Computed values

We ran PBEsol, harmonic on TiTa5Re10N24 in C2/m and found that its minimum PBEsol ω_opt at Γ (< 0 if imaginary) is 51 1/cm, its GGA-PBEsol frequency of the top Gamma-point phonon excluding the LO shift is 836 1/cm, its PBEsol-calculated frequency of the lowest-lying cell-doubling phonon (negative for an unstable mode) is -81 1/cm, its GGA-PBEsol frequency of the leading phonon instability (negative, 0 if absent) is -81 1/cm and its highest phonon frequency calculated with PBEsol is 836 1/cm.

We ran r²SCAN on a dilute O solute in Sc2HfN3 in P-3m1 and found that its solution energy of O on the N site is -7.07 eV, its E_sol(O_N) at the solubility limit is -0.99 eV and its relaxation volume of O on the N site is -1.5 Å³.

We ran r²SCAN on NaSr3Ir2Ta2O12 in R-3 and found that its maximum local magnetic moment is 0.23 Bohr magnetons, its saturation magnetisation μ_0M_s is 0.05 T, its magnitude of the spin polarization at the Fermi level is 84 % and its magnetic energy difference ΔE = E_other − EFM (lowest-energy other order) is 12.3 meV per magnetic atom.

When Ta6In3C4 in P-3m1 is calculated with r²SCAN, the mass density is 12.57 g/cm3, the formation energy with respect to competing phases is 13 meV atom⁻¹, the E_coh is 7.10 eV per atom and the density of states at the Fermi level is 0.23 per eV per atom.

We ran r²SCAN (on a learned potential's structures, which DFT didn't relax again where its forces were small, with any size correction from that potential's own relaxations) on CF-type CaAl2O4 (ion: Cu, by: interstitial, directions: 1) and found that its Em (Cu_i, lowest-barrier path) is 0.26 eV.

We ran r²SCAN on Ca4Ir2Si in P4/mmm and found that its mass density is 5.73 g/cm3, its E_coh is 4.18 eV per atom and its density of states at the Fermi level is 0.29 per eV per atom.

We ran r²SCAN+rVV10 on TiNb2S9 in P21/m and found that its mass density is 3.81 g/cm3, its formation energy with respect to competing phases is 6 meV atom⁻¹ and its E_coh is 4.88 eV per atom.

We ran DD-r²SCANH with spin-orbit coupling on CdAs2 in I4122 and found that its Eg^dir − Eg (DD-r2SCANH) is 0.53 eV.

We ran r²SCAN on Ti6Sn3N4 in P-6m2 and found that its mean atomic volume is 13.6 Å^3/atom.

We ran HSE06 on CaPb2MgTe2O12 in Cmm2 and found that its calculated band gap is 1.81 eV.

When YMn2B2C in I4/mmm is calculated with r²SCAN, the mean atomic volume is 12.2 Å^3/atom.

When GeSiS3 in P21 is calculated with r²SCAN+rVV10, the net magnetic moment μ is 0.00 μ_B/atom.

We ran RPBE on ScFeP in Pnma (compare: mixture) and found that its V_RPBE is 14.67 Å^3/atom, its formation energy computed using the RPBE functional is -0.987 eV per atom and its largest atomic magnetic moment calculated with the RPBE functional is 2.08 Bohr magnetons.

We ran HSE06+D3 on YBiO4 in C2/c and found that its calculated minimum vertical gap between the valence and conduction bands is 2.65 eV and its mass density is 7.88 g/cm3.

We ran r²SCANh on Ti4Sn14IrNbO40 in P-1 and found that its net magnetic moment μ is 0.00 μ_B/atom.

We ran r²SCAN+rVV10 on Cu2CdSiS4 in I-42m and found that its net magnetic moment μ is 0.00 μ_B/atom.

In experiments on BN (F-43m), the volume is 5.91 Å³/atom (diffraction). When BN in P3m1 is calculated with r²SCAN+rVV10, the mean atomic volume is 5.9 Å^3/atom.

When the (021) surface of YPdIn2 in Cmcm is calculated with r²SCAN, the electron work function is 3.82 eV.

We ran PBEsol on Ti14W4B4C17 in R-3m and found that its mass density is 7.28 g/cm3, its formation energy with respect to competing phases is 91 meV atom⁻¹ and its density of states at the Fermi level is 0.15 per eV per atom.

We ran r²SCAN on the (11-20) surface of Lu2IrAl3 in P63/mmc and found that its electron work function is 3.66 eV.

When HgBeF4 in Cmcm is calculated with r²SCAN, the bulk modulus B is 26 GPa.

We ran r²SCAN, harmonic on YB3O6 in Ibam and found that its frequency of the lowest-lying optic mode at the Brillouin-zone centre (r²SCAN, imaginary taken as negative) is 53 1/cm, its max. phonon frequency at q = 0 (r2SCAN, without NAC) is 1418 1/cm, its ω_min at cell-doubling q-points (r2SCAN, negative if imaginary) is -62 1/cm, its softest unstable phonon frequency calculated with the r2SCAN functional (negative, or 0 if there is none) is -62 1/cm and its r²SCAN maximum phonon frequency ω_max is 1547 1/cm.

We ran RPBE on the (001) surface of Ba6SnO2 in C2/m and found that its RPBE adsorption energy of N is -0.29 eV.

When the (001) surface of Ag5In5Sn2(SO4)12 in P2/m is calculated with r²SCAN, the γ_surf is 0.28 J/m2.

When Ba2Zn3Ga5 in P-4m2 is calculated with r²SCAN+rVV10, the G is 31 GPa and the Young's modulus (Y) is 78 GPa.

We ran r²SCAN on Cs4KCuO3 in Immm and found that its net magnetic moment μ is 0.00 μ_B/atom.

We ran TASK on La2Zn2O5 in Pnma and found that its calculated energy difference ΔEg between the smallest direct and fundamental band gaps in TASK is 0.00 eV.

When the (10-14) surface of Ba3Si2Te6 in R-3c is calculated with r²SCAN, the γ_surf is 0.30 J/m2.

We ran r²SCAN on the (0001) surface of Zr19Te21 in P31m and found that its γ_surf is 0.75 J/m2.

We ran rev-vdW-DF2 on GeAs2Te4 in Pmn21 and found that its net magnetic moment μ is 0.00 μ_B/atom.

When Co2W4O11Te2 in I4/mmm is calculated with r²SCAN, the E_f is -1.77 eV per atom.

When a Be atom occupying a B lattice site in Na2B7C2N4H3 in Pm is calculated with r²SCAN, against HSE06's band edges, the donor ionisation energy (EC − ED) is 2.02 eV, the acceptor energy level EA measured from the top of the valence band is 0.72 eV and the trap depth of the deepest defect level, relative to the nearest band edge is 0.72 eV.